Calculated properties

## AgInTe2 [Fdd2]
PBE results
volume: 35.0 Å³ per atom
lab value: AgInTe2 (I-42d): volume = 33.02 Å³/atom (diffraction)

## Bi4Sb2Se3Te6 [Cm]
PET-OMAD-S+D3(BJ) (machine-learned potential) results
volume: 29.2 Å³ per atom

## HfTiC [Cmmm]
PBEsol results
volume: 14.4 Å³ per atom

## tetragonal CsAuBr3
PBE results
volume: 37.2 Å³ per atom

## Li4Cl3F [Pm-3m]
PBE results
volume: 15.2 Å³ per atom

## BaSrZr2O6 [Fm-3m]
rigid-ion Morse (force field) results
volume: 14.6 Å³ per atom

## CdHgSTe [R3m]
MACE-MPA-0 (machine-learned potential) results
volume: 31.9 Å³ per atom

## Sn2GeSi3N8 [Pm]
PET-OMAD-S (machine-learned potential) results
volume: 12.6 Å³ per atom